Computed values

With hybrid DFT (HSE06), we obtain for AgCuZnSnTe4 in I-4 (on the lattice of AgCuZnGeTe4) a calculated energy gap of 0.49 eV.

Calculations on AuNiP in P4/nmm, #129 with DFT (PBEsol) yield a calculated energy gap of 0.00 eV.

Calculations on FLiO3Se in C2/m, #12 with DFT (LDA) yield a calculated energy gap of 3.73 eV.

With hybrid DFT (HSE06), we obtain for C15 LaRu2 a calculated energy gap of 0.00 eV. Experimentally, LaRu2 (Fd-3m) has a band gap of 0 eV (Laves, a metal, no gap).

With hybrid DFT (HSE06), we obtain for AgGaSrZn2 in I4mm, #107 (on the lattice of SrZn2InGa) a calculated energy gap of 0.00 eV.

Calculations on Ca3O4Sr in Pm-3m, #221 with hybrid DFT (HSE06) yield a calculated energy gap of 5.02 eV.

With RS-DDH, we obtain for CsKSe in P42/mmc, #131 a calculated energy gap of 3.24 eV.

Calculations on CNNbV in P4/nmm, #129 with BEEF-vdW yield a calculated energy gap of 0.00 eV.

With DFT (r2SCAN), we obtain for V3W5 in Im-3m, #229 (+1.5% biaxial strain in the (110) plane) a calculated energy gap of 0.00 eV.

With hybrid DFT (HSE06), we obtain for CdP2Sr2 in Cmc21, #36 a calculated energy gap of 1.62 eV.

Calculations on Ga2GeRb2Si in P-6m2, #187 (+2% biaxial strain in the (0001) plane) with hybrid DFT (HSE06) yield a calculated energy gap of 0.61 eV.

With hybrid DFT (HSE06), we obtain for MgCdZnS3 in P63mc a calculated energy gap of 2.89 eV.

Calculations on CdS2Te3Zn4 in Cm, #8 with hybrid DFT (HSE06) yield a calculated energy gap of 1.68 eV.

With r²SCAN+D3(BJ), we obtain for As2CsHg2Rb in P-3m1, #164 a calculated energy gap of 0.00 eV.

With DFT (PBEsol), we obtain for BaN2Zr in P4/nmm, #129 (remark: doubtful: two programs disagree under PBEsol) a calculated energy gap of 0.93 eV. In experiments on it, the band gap is 1.97 eV (polycrystal, optical absorption edge).

With HSE06+D3(BJ), we obtain for AsSSe2Zn in P-1, #2 a calculated energy gap of 1.98 eV.